Ag2 Ge1 S3 (Cm, #8), Cd atom occupying an Ag lattice site, 1 in 12 | DFT-HSE06 (remark: doubtful: a missing or small moment may come from starting with too little spin, or none) | calculated largest energy gap near the Fermi level 1.109 eV | calculated HOMO-LUMO gap 0.000 eV [expt.: undoped Ag2 Ge1 S3 (Cmc21): band gap = 2.04 eV (powder, UV-vis diffuse reflectance)]
Cs2MgI4 (I4/mmm), neutral Mg vacancy, 35-atom cell | DFT-HSE06 | calculated largest energy gap near the Fermi level 3.718 eV | maximum spin magnetic moment on a single atom 0.510 Bohr magnetons
4H-tin disulfide | HSE06+D3(BJ) | calculated largest energy gap near the Fermi level 2.017 eV | calculated HOMO-LUMO gap 2.017 eV [expt.: band gap = 2.22 eV (4-layer polytype, optical absorption)]
Hg3As2Cl2 (P-1), Br substituting for Cl, 1 in 10 | CAM-B3LYP | calculated largest energy gap near the Fermi level 4.161 eV | calculated HOMO-LUMO gap 4.161 eV